DFT results

At the DFT (PBEsol) level, CaMg2Sb2 (#164) (+0.5% biaxial strain in the (0001) plane) shows a calculated band gap of 0.62 eV. According to PBE0@PBE, Ca3NSb (#221) has a calculated band gap of 1.98 eV. At the DFT-LDA level, ordered Sc0.5In0.5N (#123) (at 3 GPa) shows a calculated band gap of 0.57 eV. At the RPBE level, 3C-SiC (F-43m) (at 10 GPa) shows a calculated band gap of 1.33 eV. Measurements on SiC (3C, F-43m) at ambient pressure find a band gap of 2.36 eV (approximate). At the GW (G0W0 from PBE) level, wurtzite ZnO (+2% uniaxial strain along [0001]) shows a calculated band gap of 1.76 eV. When unstrained ZnO (wurtzite, P63mc) is measured, the band gap is 3.37 eV. At the HSE06@PBE level, CaC2-I shows a calculated band gap of 2.61 eV. At the GW (G0W0 from PBE) level, zinc-blende ZnSe (#216) (+2% biaxial strain in the (111) plane) shows a calculated band gap of 2.11 eV. Measurements on unstrained ZnSe (F-43m) find a band gap of 2.58 eV (298 K). At the DFT (r2SCAN) level, AlZrCN (R3m) (remark: doubtful: the gap is so narrow that the bands may be crossed or inverted) shows a calculated band gap of 0.08 eV. According to DFT-LDA, rock-salt PbTe has a calculated band gap of 0.63 eV. Experimentally, PbTe (Fm-3m) has a band gap of 0.31 eV (rock salt, 300 K). According to GW (G0W0 from PBE), zinc-blende GaP (#216) (-0.75% biaxial strain in the (001) plane) has a calculated band gap of 1.98 eV. When unstrained GaP (cubic, F-43m) is measured, the band gap is 2.26 eV (300 K). At the optB88-vdW level, cubic ZrN (at 10 GPa) shows a calculated band gap of 0.00 eV. Measurements on ZrN (NaCl type, Fm-3m) at ambient pressure find a band gap of 0 eV (a metal, no gap). At the hybrid DFT (HSE06) level, TiSi2C3 (#156) (-1.5% biaxial strain in the (0001) plane) shows a calculated band gap of 1.94 eV. At the PBE+U level, MgZn2O3 (#156) shows a calculated band gap of 2.14 eV. In experiments on MgZn2O3 (alloy, P63mc), the band gap is 3.99 eV (film, optical transmission). At the DFT (PBE) level, B1 CaSe (+3% uniaxial strain along [001], other dimensions held) shows a calculated band gap of 2.14 eV. When unstrained CaSe (NaCl structure, Fm-3m) is measured, the band gap is 3.85 eV (2 K, indirect, X-Gamma). At the MS2 level, A15 V3Ge (#223) shows a calculated band gap of 0.00 eV. As measured, it has a band gap of 0 eV (A15, a metal, no gap). According to PBE0@PBE, LiNCO (#160) has a calculated band gap of 7.05 eV. According to GW (G0W0 from PBE), sphalerite (ZnS) (-2% biaxial strain in the (001) plane) has a calculated band gap of 3.40 eV. In the lab, unstrained ZnS (β, F-43m) shows a band gap of 3.54 eV (300 K). At the DFT (PBEsol) level, Cu2Al3 (#164) (-2% biaxial strain in the (0001) plane) shows a calculated band gap of 0.00 eV. According to DFT (PBE), Na (#229) (+2.25% shear strain between [110] and [001]) has a calculated band gap of 0.00 eV. In the lab, unstrained Na (bcc, Im-3m) shows a band gap of 0 eV (a metal, no gap). According to DFT (PBEsol), W2AlN (P63/mmc) has a calculated band gap of 0.00 eV. According to HSE06@PBE, c-BN (-1.5% biaxial strain in the (001) plane) has a calculated band gap of 5.67 eV. Measurements on unstrained BN (cubic, F-43m) find a band gap of 6.36 eV (indirect). According to DFT (PBE), Cd2HgS3 (Imm2) has a calculated band gap of 0.51 eV. At the HSE06@PBE level, monoclinic ZrO2 (P21/c) shows a calculated band gap of 5.58 eV. Experimentally, ZrO2 (P21/c) has a band gap of 5.5 eV. According to GLLB-SC, AlB3As4 (P-43m) has a calculated band gap of 1.21 eV. At the PBE0 level, CsAu3Te2 (#164) (on the lattice of CsAu3Se2) shows a calculated band gap of 2.41 eV. At the DFT (PBEsol) level, TiP-type ZrAs (+1% biaxial strain in the (0001) plane) shows a calculated band gap of 0.00 eV. In the lab, unstrained ZrAs (P63/mmc) shows a band gap of 0 eV (metallic, no gap). According to DFT-LDA, 1T-SnSSe (+1% biaxial strain in the (0001) plane) has a calculated band gap of 0.49 eV. Experimentally, SnSSe (alloy, P-3m1) has a band gap of 1.59 eV (nanostructure, diffuse reflectance). According to DFT (PBEsol), MgSnO3 (R-3) (on the lattice of MgTiO3) has a calculated band gap of 3.41 eV. Experiment gives MgSnO3 (phase not stated) an optical gap of 3.38 eV (film, direct allowed, spray-deposited from 1:1 Mg:Sn solution, annealed at 500 C, Tauc plot). According to DFT (r2SCAN), Al3BN2P2 (#115) (+2.4% uniaxial strain along [001]) has a calculated band gap of 0.43 eV. According to PBE0@PBE, ordered Mg0.5Cd0.5S (#115) has a calculated band gap of 3.86 eV. At the DFT (PBEsol) level, LiBaF3 (#221) (at 6 GPa) shows a calculated band gap of 6.69 eV. In experiments on LiBaF3 (Pm-3m) at ambient pressure, the optical gap is 10.08 eV (single crystal, VUV absorption edge). According to DFT (PBE), rock-salt MgSe (Fm-3m) (-1.5% uniaxial strain along [110]) has a calculated band gap of 1.74 eV. As measured, unstrained MgSe (zincblende, F-43m) has a band gap of 4.0 eV.